Simulation summary

| crystal | space group | system | experiment | theory | remark | result |
|---|---|---|---|---|---|---|
| rhombohedral Ca1 Co1 La2 O6 | R-3 | neutral Ca(La) defect, 30-atom cell, from the pure elements | - | r2SCAN | doubtful: the run may have ended in a false, metastable or unconverged electronic or spin state | E_form 3.0 eV |
| scheelite-type ScVO4 | - | - | ScVO4 (I41/amd): volume 11.79 Å³/atom (296 K, diffraction) | r2SCAN | - | mean atomic volume 10 Å^3/atom |
| Hg2Sb2O7 | Fd-3m | neutral O vacancy (2-fold site), 44-atom cell | - | PBEsol | - | density of states within about 0.4 eV of the Fermi energy 0.024 states/eV per atom |
| Pb3Sn2SSe4 | I4/mmm | - | - | HISS | - | calculated widest gap in the density of states around EF 0.253 eV; calculated gap between the highest occupied and lowest unoccupied levels 0.253 eV |
| tetragonal La1 Mg1 Sn6 | P4/mmm | - | - | r2SCAN-L | - | density of states within about 0.4 eV of the Fermi energy 0.446 states/eV per atom |
| tetragonal Co2 Si2 Zr1 | I4/mmm | Ga(Co) defect, 1 in 10 | - | N12 | - | density of states within about 0.4 eV of the Fermi energy 0.607 states/eV per atom |
| (10-10)-oriented hexagonal Ca2 Ga6 La1 surface | P6/mmm | 12.7 Å film | - | PET-MAD-S 1.6 (machine-learned potential) | - | surface formation energy 1.2 J/m2 |
| hexagonal Bi2 Mg6 Rh1 | P-62m | - | - | r2SCAN | - | calculated E_gap 0.0 eV |